Al4PdY in Cmcm; DFT-r2SCAN; formation enthalpy -0.6 eV atom⁻¹
InZn3CuS5 in P1; r2SCAN shifted to the HSE06 gap; computed absorption onset relative to the band gap 0.07 eV; photon energy hν at the 10 per micron onset of direct absorption 3.40 eV; α_dir(589 nm) 0.00 per μm; ideal solar conversion efficiency of a 0.5 micron thick PV cell without phonon-assisted absorption 16.9 %
Pt3Rh3V2 in Pmmm; DFT-r2SCAN; unscreened plasma frequency 4.88 eV; rms electron group velocity at EF 3.66 ×10⁵ m/s; ρ0 × λ 8.23 ×10⁻¹⁶ Ω m²; minimum unscreened plasma frequency 4.76 eV; ħω_p (max) 5.02 eV; ρλ product along the best axis 7.74 ×10⁻¹⁶ Ω m²
C15 Ni2Zr; DFT-r2SCAN; Zr 4d projected DOS at the Fermi level (states/eV per Zr atom) 1.11; Ni 3d projected DOS at the Fermi level (states/eV per Ni atom) 0.66
C4H12I5N in C2/c; r2SCAN+rVV10; volume per atom 17 Å³ per atom; vs measured: volume 17.30 Å³/atom (296 K, diffraction)
NbTiBiO6 in P1; DFT-r2SCAN; electron density-of-states effective mass 4.1 mₑ; effective DOS Nc (T = 300 K) 2.1e+20 cm⁻³; energy separation to the next conduction band 0.18 eV; hole eff. mass 1.7 mₑ; mdh* 4.7 mₑ; effective density of states in the valence band at 300 K 2.5e+20 cm⁻³
RuVTa in I4mm; DFT-r2SCAN; imaginary dielectric function ε2 (interband only) at 0.5 eV 103; imaginary dielectric function ε2 (interband only) at 0.75 eV 59; imaginary dielectric function ε2 (interband only) at 1 eV 39; imaginary dielectric function ε2 (interband only) at 1.25 eV 30; imaginary dielectric function ε2 (interband only) at 1.5 eV 27; imaginary dielectric function ε2 (interband only) at 2 eV 31
YScMn2Si2 in P4mm; DFT-r2SCAN; density of states at the Fermi level 0.54 per eV per atom
GaIn2Pd8 in Immm; DFT-r2SCAN; unscreened Drude plasma frequency ħω_p 4.99 eV; lowest bare plasma energy over all polarisations 4.39 eV; plasmonic quality factor −ε1/ε2 at 633 nm 0.54; solar absorptance αs (opaque) 34 %; daylight transmittance of a 10 nm film 29 %; hyperbolic bandwidth 0.00 eV
double perovskite FeCa2SbO6; r2SCAN+U; second-order elastic constant C11 276 GPa; second-order elastic constant C12 118 GPa; second-order elastic constant C13 110 GPa; second-order elastic constant C22 291 GPa; second-order elastic constant C23 111 GPa; second-order elastic constant C33 287 GPa
NiBiAs in P21/c; DFT-r2SCAN; unscreened plasma frequency 4.12 eV; rms electron group velocity at EF 5.52 ×10⁵ m/s; ρ0 × λ 16.9 ×10⁻¹⁶ Ω m²; minimum unscreened plasma frequency 3.93 eV; ħω_p (max) 4.29 eV; ρλ product along the best axis 16.0 ×10⁻¹⁶ Ω m²
Ca5LaIn4 in P4/mmm; DFT-r2SCAN; avg. Bader vol. (Ca) 16.6 Å^3; avg. Bader vol. (La) 55.6 Å^3; avg. Bader vol. (In) 42.6 Å^3